Calculated properties

## BiNbO4 (C2/c)
HSE06 hybrid DFT results
computed minimum direct band gap: 3.38 eV
computed Eg^SOC: 3.30 eV
computed lowest direct bandgap including spin-orbit interaction: 3.32 eV
experiment: BiNbO4 (phase not stated): band gap = 3.5 eV; BiNbO4 (P-1): optical gap = 3.36 eV (at an unstated temperature, by diffuse reflectance, on a polycrystal)

## FrRh5S8 (C2/m, monoclinic)
r2SCAN meta-GGA results
computed minimum direct band gap: 0.97 eV
computed Eg^SOC: 0.63 eV
computed lowest direct bandgap including spin-orbit interaction: 0.96 eV

## YB3O6 (Pca21)
HSE06 hybrid DFT results
computed minimum direct band gap: 7.38 eV
computed Eg^SOC: 7.22 eV

## Hg2CdGeF6 (C2/m)
HSE06 hybrid DFT results
computed minimum direct band gap: 3.34 eV
computed Eg^SOC: 3.16 eV
computed lowest direct bandgap including spin-orbit interaction: 3.30 eV

## Cs2NiICl6 (I4/mmm)
HSE06 hybrid DFT results
computed minimum direct band gap: 0.17 eV

## RbK2CdBr5 (I4/mcm)
HSE06 hybrid DFT results
computed minimum direct band gap: 4.10 eV
computed Eg^SOC: 3.94 eV

## MnAl2I6Br2 (C2/m, monoclinic)
HSE06 hybrid DFT results
computed minimum direct band gap: 3.94 eV
computed Eg^SOC: 3.69 eV

## Cs2Pd4U6S17 (P4/mnc, tetragonal)
r2SCAN meta-GGA results
computed minimum direct band gap: 0.33 eV
computed Eg^SOC: 0.23 eV

## CaNbWO6 (Pc)
HSE06 hybrid DFT results
computed minimum direct band gap: 1.31 eV

## TlPuO4 (P21/c)
r2SCAN+U results
computed minimum direct band gap: 2.00 eV
computed Eg^SOC: 1.19 eV

## Li7N2At (R3m)
HSE06 hybrid DFT results
computed minimum direct band gap: 2.44 eV
computed Eg^SOC: 2.28 eV
computed lowest direct bandgap including spin-orbit interaction: 2.28 eV

## RbK2GdNb2O8 (P-3m1, trigonal)
HSE06 hybrid DFT results
computed minimum direct band gap: 5.89 eV

## Ca2Si5N8 (P21, monoclinic)
HSE06 hybrid DFT results
computed minimum direct band gap: 4.68 eV
computed Eg^SOC: 4.55 eV
experiment: Ca2Si5N8 (monoclinic, Cc): optical gap = 4.44 eV

## KRhHCl6 (P1, triclinic)
r2SCAN+rVV10 results
computed minimum direct band gap: 0.36 eV

## CsMnSeBr6 (P1)
HSE06 hybrid DFT results
computed minimum direct band gap: 1.16 eV

## dicopper tin trisulfide (Cu2SnS3) (Imm2, orthorhombic)
HSE06 hybrid DFT results
computed minimum direct band gap: 0.48 eV
computed Eg^SOC: 0.48 eV
computed lowest direct bandgap including spin-orbit interaction: 0.48 eV

## KCaCuH4 (P21/m, monoclinic)
HSE06 hybrid DFT results
computed minimum direct band gap: 3.84 eV
computed Eg^SOC: 3.79 eV

## Cs2BaP2O7 (P21/c, monoclinic)
r2SCAN meta-GGA results
computed minimum direct band gap: 5.46 eV

## Pmnb dilithium manganese silicate
HSE06 hybrid DFT results
computed minimum direct band gap: 4.92 eV

## La6CoSn2S14 (P3, trigonal)
HSE06 hybrid DFT results
computed minimum direct band gap: 3.11 eV
computed Eg^SOC: 3.03 eV

## Na2CuNiF6 (P21/c, monoclinic)
HSE06 hybrid DFT results
computed minimum direct band gap: 4.35 eV

## RbLiVCl6 (P312, trigonal)
HSE06 hybrid DFT results
computed minimum direct band gap: 2.45 eV

## Ba2ThF8 (I4/mmm, tetragonal)
r2SCAN meta-GGA results
computed minimum direct band gap: 7.54 eV
computed Eg^SOC: 7.53 eV

## C8H18Cl4N2O4Pt (P21/c)
HSE06 hybrid DFT results
computed minimum direct band gap: 3.81 eV
computed Eg^SOC: 3.58 eV
computed lowest direct bandgap including spin-orbit interaction: 3.62 eV